Crystal & Space group & Case & observed & Functional & Result \\
\hline
Al$_{4}$N$_{3}$P & Pm & Si$_\text{N}$ (site 2 of 3), sublattice concentration 1/12 & - & LAK & calculated widest gap near the Fermi level 0.738 eV; calculated gap between filled and empty levels 0.738 eV \\
ordered PbS$_{0.75}$Se$_{0.25}$ & P-1 & Se$_\text{S}^{0}$ (site 2 of 4), 32 atoms/cell & - & r2SCAN+rVV10 & calculated widest gap near the Fermi level 0.541 eV; calculated gap between filled and empty levels 0.541 eV \\
orthorhombic lanthanum indium oxide & - & Ga$_\text{In}$, doped with 25% gallium & - & HSE06 hybrid DFT & calculated widest gap near the Fermi level 4.471 eV; calculated gap between filled and empty levels 4.471 eV \\
Al$_{2}$B$_{3}$P$_{4}$As & R3m & - & - & evGW0@PBEsol & calculated widest gap near the Fermi level 1.135 eV; calculated gap between filled and empty levels 1.135 eV \\
spinel zinc gallium oxide & Fd-3m & - & - & HSE06 hybrid DFT & calculated widest gap near the Fermi level 4.404 eV; calculated gap between filled and empty levels 4.404 eV \\
LaRbSe$_{2}$ & R-3m & - & - & HSE06 hybrid DFT & calculated widest gap near the Fermi level 3.074 eV; calculated gap between filled and empty levels 3.074 eV \\
Ga8N7P & Cm & neutral N vacancy (site 1 of 5), 32-atom cell & - & TASK & calculated widest gap near the Fermi level 0.662 eV; calculated gap between filled and empty levels 0.000 eV \\
Cu3VS3Te & R3m & As substituting for Te, 1 in 4 & - & HSE06 hybrid DFT & calculated widest gap near the Fermi level 1.428 eV; calculated gap between filled and empty levels 0.000 eV \\
ordered In$_{0.625}$Ga$_{0.375}$Te$_{0.375}$Se$_{0.625}$ & P1 & V$_\text{Te}^{0}$ (site 3 of 3), 32 atoms/cell & - & r2SCAN+D3(BJ) & calculated widest gap near the Fermi level 0.459 eV; calculated gap between filled and empty levels 0.459 eV \\
wurtzite-stannite CdCu$_{2}$SiS$_{4}$ & - & - & band gap 2.45 eV (orthorhombic) & r2SCAN+D3(BJ) & calculated widest gap near the Fermi level 1.435 eV; calculated gap between filled and empty levels 1.435 eV \\
Pd$_{2}$SrS$_{4}$ & P2$_{1}$/m & S$_\text{Pd}^{0}$ (site 1 of 2), 28 atoms/cell & - & DSH & calculated widest gap near the Fermi level 1.559 eV; calculated gap between filled and empty levels 1.559 eV \\
CaB2GeO6 & R-3 & In substituting for Ge, 1 in 4 & - & DFT (PBEsol) & calculated widest gap near the Fermi level 4.331 eV; calculated gap between filled and empty levels 0.000 eV \\
LaLuO3 & P63/mmc & neutral Lu vacancy, 30-atom cell & LaLuO3 (Pnma): optical gap 5.6 eV (at an unstated temperature, on a single crystal) & HSE06 hybrid DFT & calculated widest gap near the Fermi level 2.738 eV; net spin moment of the cell 3 μB; largest spin moment on one atom 0.701 μB \\
In$_{3}$Se$_{2}$S & P3m1 & Se$_\text{S}^{0}$ (site 2 of 2), 36 atoms/cell & - & r2SCAN+D3(BJ) & calculated widest gap near the Fermi level 0.936 eV; calculated gap between filled and empty levels 0.936 eV \\
ZrHf$_{2}$N$_{4}$ & Cmcm & - & - & HISS & calculated widest gap near the Fermi level 1.132 eV; calculated gap between filled and empty levels 1.132 eV \\
Sr3Lu4O9 & R3 & - & - & HSE06 hybrid DFT & calculated widest gap near the Fermi level 5.069 eV; calculated gap between filled and empty levels 5.069 eV \\